Crystal & Space group & System & Method & Cell volume per atom [A^3/atom] & expt. \\
\hline
FeGaSi₂ & Cmcm, orthorhombic & - & DFT-PBEsol & 13.1 & - \\
FeMn₃Ni₄ & P2/m, monoclinic & - & PET-OMat-S (machine-learned potential) & 12.0 & - \\
CH₇P₇O₄ & Pc, monoclinic & (100) biaxial strain, ε = +1% & r²SCAN+D3(BJ) & 14.6 & - \\
CoPtSi₂Zr & F222, orthorhombic & - & PET-OMat-S (machine-learned potential) & 14.8 & - \\
W2TiMoS8 & P3m1 & +1.6% biaxial strain in the (0001) plane & BEEF-vdW & 20.3 & - \\
chalcopyrite AgGaS2 & I-42d & - & DFT-PBEsol & 21.2 & volume 21.15 Å³/atom (diffraction) \\
Sn4TeS7 & P3m1 & +1.5% biaxial strain in the (0001) plane & MACE-MPA-0+D3(BJ) (machine-learned potential) & 24.0 & - \\
dicobalt boride & I4/mcm, tetragonal & 7.5 GPa & DFT-HSE06 & 8.4 & Co2B (I4/mcm) at ambient pressure: volume 8.85 Å³/atom (diffraction) \\
Mg₅Pd₄Pt & P4/mmm, tetragonal & - & PET-OMAD-S (machine-learned potential) & 15.5 & - \\
Au₅Li & P2/m, monoclinic & - & DFT-PBEsol & 16.5 & - \\
Hf₅Rh₄Ti & P4/mmm, tetragonal & - & DFT-r2SCAN & 17.5 & - \\
Al₃Hf₃PdRh₂ & P-62m, hexagonal & (0001) biaxial strain, ε = -2% & DFT-PBEsol & 16.5 & - \\
Cd₂HgSe₂Te & P3m1, trigonal & - & DFT (LDA) & 29.2 & - \\
Cd₂Pb₄SSe₄Te & C2, monoclinic & (100) biaxial strain, ε = -1.6% & PET-OMAD-S (machine-learned potential) & 26.4 & - \\
AlAs₃B₃N & P3m1, trigonal & - & DFT-HSE06 & 13.6 & - \\
rock-salt cesium fluoride & Fm-3m, cubic & - & DFT-PBEsol & 26.4 & volume 27.11 Å³/atom (diffraction) \\